First-principles data

Task: estimate the PET-OMAD-S+D3(BJ) (machine-learned potential) result for Sr2SCl2 [R-3m] (remark: without LO-TO splitting).
Answer: highest zone-center phonon 240 cm-1

Q: What does r²SCAN give for cubic CaZrF<sub>6</sub> [Fm-3m] (remark: without LO-TO splitting)?
A: The highest zone-center phonon is 629 cm-1.
Experiment gives it a highest zone-centre phonon of 637 cm⁻¹ (powder, 295 K, micro-Raman).

Task: estimate the PET-MAD-S 1.6 (machine-learned potential) result for CV<sub>2</sub> [P-3m1] (-2.4% uniaxial strain along [11-20]) (remark: without LO-TO splitting).
Answer: highest zone-center phonon 718 cm-1

Task: estimate the PBEsol result for Ge<sub>3</sub>Sn [R3m] (remark: without LO-TO splitting).
Answer: highest zone-center phonon 262 cm-1

Q: What does rVV10 give for InAl<sub>3</sub>P<sub>2</sub>SbAs [Amm2] (at 6 GPa) (remark: without LO-TO splitting)?
A: The highest zone-center phonon is 419 cm-1.

Q: What does PBEsol give for CaZnGe [F-43m] (remark: without LO-TO splitting)?
A: The highest zone-center phonon is 227 cm-1.

Q: What does PBEsol give for Ag2ZnTiTe4 [I-4] (remark: without LO-TO splitting)?
A: The highest zone-center phonon is 273 cm-1.

Q: What does HSE06 give for Sc2CSb [P63/mmc] (on the lattice of Ti2CSb) (remark: without LO-TO splitting)?
A: The highest zone-center phonon is 654 cm-1.

Q: What does PBEsol give for MoTa2CO2 [Pm, No. 6] (remark: without LO-TO splitting)?
A: The highest zone-center phonon is 765 cm-1.

Task: estimate the HSE06 result for Al<sub>2</sub>BiSe [R-3m] (remark: without LO-TO splitting).
Answer: highest zone-center phonon 257 cm-1

Q: What does PET-OMAD-S (machine-learned potential) give for Ag<sub>3</sub>VTe<sub>4</sub> [P-43m] (remark: without LO-TO splitting)?
A: The highest zone-center phonon is 265 cm-1.

Task: estimate the r²SCAN result for Cu<sub>2</sub>ZnI<sub>4</sub> [I-42m] (+2% uniaxial strain along [100], other dimensions held) (remark: without LO-TO splitting).
Answer: highest zone-center phonon 169 cm-1

Q: What does rVV10 give for h-BN (remark: without LO-TO splitting)?
A: The highest zone-center phonon is 1325 cm-1.
As measured, it has a highest zone-centre phonon of 1367 cm⁻¹ (hexagonal, AA' stacking, infrared spectroscopy).

Task: estimate the PET-MAD-S 1.6 (machine-learned potential) result for SnCd<sub>3</sub>S<sub>2</sub>Se<sub>2</sub> [R3m] (remark: without LO-TO splitting).
Answer: highest zone-center phonon 249 cm-1

Q: What does r²SCAN give for Pb3HgSe4 [P4/mmm] (remark: without LO-TO splitting)?
A: The highest zone-center phonon is 158 cm-1.

Task: estimate the MEAM (force field) result for CrMn2Ni [P4/mmm] (+0.75% uniaxial strain along [100]) (remark: without LO-TO splitting).
Answer: highest zone-center phonon 291 cm-1

Task: estimate the PET-MAD-S 1.6 (machine-learned potential) result for Au<sub>2</sub>Mg<sub>3</sub> [R-3m] (on the lattice of Au2Ag3) (remark: without LO-TO splitting).
Answer: highest zone-center phonon 257 cm-1

Q: What does SevenNet-l3i5+D3(BJ) (machine-learned potential) give for YZn<sub>3</sub>InO<sub>6</sub> [R3m] (remark: without LO-TO splitting)?
A: The highest zone-center phonon is 696 cm-1.

Task: estimate the HSE06 result for B<sub>2</sub>PAs [P-4m2] (-1.5% biaxial strain in the (100) plane) (remark: without LO-TO splitting).
Answer: highest zone-center phonon 815 cm-1

Task: estimate the SG4 result for Pd<sub>2</sub>Ga<sub>3</sub> [P-3m1] (remark: without LO-TO splitting).
Answer: highest zone-center phonon 225 cm-1

Task: estimate the r²SCAN result for Cs<sub>2</sub>Ca<sub>2</sub>SbBi [P4mm] (remark: without LO-TO splitting).
Answer: highest zone-center phonon 189 cm-1

Q: What does r²SCAN give for LiAl<sub>3</sub>As<sub>2</sub>Se<sub>2</sub> [P-4m2] (remark: without LO-TO splitting)?
A: The highest zone-center phonon is 411 cm-1.

Task: estimate the PBEsol result for Ba<sub>4</sub>Bi<sub>2</sub>O [I4mm] (remark: without LO-TO splitting).
Answer: highest zone-center phonon 230 cm-1

Task: estimate the r²SCAN result for BaFe2C2 [I4/mmm] (+3% biaxial strain in the (001) plane) (remark: without LO-TO splitting).
Answer: highest zone-center phonon 572 cm-1

Task: estimate the PBEsol result for MgMoN2 [P63/mmc] (+0.8% uniaxial strain along [11-20]) (remark: without LO-TO splitting).
Answer: highest zone-center phonon 778 cm-1

Q: What does r2SCAN+D3(BJ) give for HfVSe4 [P2/m] (remark: without LO-TO splitting)?
A: The highest zone-center phonon is 254 cm-1.

Q: What does HSE06 give for CsLaTl<sub>2</sub>I<sub>6</sub> [R3] (on the lattice of RbLaTl2I6) (remark: without LO-TO splitting)?
A: The highest zone-center phonon is 127 cm-1.

Q: What does MACE-MPA-0 (machine-learned potential) give for Zr<sub>2</sub>Ge [I4/mcm] (remark: without LO-TO splitting)?
A: The highest zone-center phonon is 204 cm-1.

Q: What does HSE06 give for Zr3Mg [Pmmm] (remark: without LO-TO splitting)?
A: The highest zone-center phonon is 239 cm-1.

Task: estimate the r²SCAN result for Mg<sub>2</sub>CdZnSe<sub>4</sub> [P-4m2] (+1% biaxial strain in the (110) plane) (remark: without LO-TO splitting).
Answer: highest zone-center phonon 333 cm-1

Task: estimate the PET-OMAD-S (machine-learned potential) result for CuMg<sub>2</sub>AlS<sub>4</sub> [I-4] (remark: without LO-TO splitting).
Answer: highest zone-center phonon 429 cm-1

Q: What does r²SCAN give for Au2C [P63/mmc] (on the lattice of Au2B) (remark: without LO-TO splitting)?
A: The highest zone-center phonon is 240 cm-1.